Calculated properties

crystal; symmetry; functional; remark; E_f [eV atom⁻¹]; expt.
VTaCN; P-6m2, #187; SevenNet-0 (machine-learned potential); -; -0.69; -
CuWMoAl; F-43m, #216; SevenNet-l3i5 (machine-learned potential); -; 0.13; -
IrPtNiAl₃; P4mm, #99; r2SCAN; -; -0.90; -
Hf3ZrN4; P4/mmm; r2SCAN; doubtful: it includes the strain energy of another functional's geometry; -1.98; -
δ-TiCu; -; MACE-MPA-0 (machine-learned potential); -; -0.05; TiCu (P4/nmm): formation enthalpy = -22.25 kJ/mol (calorimetry)
otavite (cadmium(II) carbonate); -; PBEsol; -; -1.42; formation enthalpy = -754 kJ/mol (trigonal)
Ge3C; P-4m2; PBE; -; 0.53; -
B2 ruthenium monoaluminide; Pm-3m, #221; LDA; -; -0.65; formation enthalpy = -124.1 kJ/mol (powder, direct synthesis calorimetry)
zinc blende ZnSe; -; LDA; -; -0.67; formation enthalpy = -163 kJ/mol (298 K)
CoNiSi₂; P4/mmm, #123; r2SCAN; -; -0.27; -
Li₂CuGe; F-43m, #216; PET-OMat-S (machine-learned potential); -; -0.34; -
TaWN₂; P-6m2, #187; r2SCAN; -; -0.71; -
ScAlN₂; R-3m, #166; PBEsol; -; -1.67; -
TiSiC₂; P-4m2, #115; r2SCAN; doubtful: it includes the strain energy of another functional's geometry; -0.24; -
CaMg7Ge4; P-43m; PBEsol; -; -0.32; -
Mo₂ZrCN₂; P3m1, #156; PBE; doubtful: it includes the strain energy of another functional's geometry; -0.54; -
scheelite-type BaWO4; I41/a; rSCAN; -; -2.86; formation enthalpy = -402 kcal/mol (298 K)
Ti₄Al₂CN; P-3m1, #164; PET-MAD-S 1.6 (machine-learned potential); -; -1.07; -
Al₃SbAs₂; I-4m2, #119; LDA; -; -0.34; -
CoCuAl3; P3m1; MACE-MPA-0 (machine-learned potential); -; -0.40; -
ScInN2; P3m1; PET-OMAD-S (machine-learned potential); -; -0.89; -
Sc₂InAlN₄; R3m, #160; TPSS; -; -1.21; -
MgHgSeTe; R3m, #160; PBE; -; -0.62; -
MgGeN2; R-3m; PBEsol; -; -0.51; -
Cu₃OI; Pm-3m, #221; PBEsol+D3(BJ); -; -0.08; -
RuNi; P-3m1, #164; PBEsol; -; 0.11; -
K₄CdP₂; R-3m, #166; LDA; doubtful: it includes the strain energy of another functional's geometry; -0.36; -
AgMgPdSn; F-43m, #216; optB88-vdW; -; -0.38; -
Zr3NbN4; P4/mmm; r2SCAN; -; -1.73; -
RuOs3Al4; Im-3m; LAK; -; -0.56; -
ZrPtGe; F-43m; SCAN; doubtful: it includes the strain energy of another functional's geometry; -1.34; -
chalcopyrite GaAlAs2; I-42d; LDA; doubtful: it includes the strain energy of another functional's geometry; -0.39; -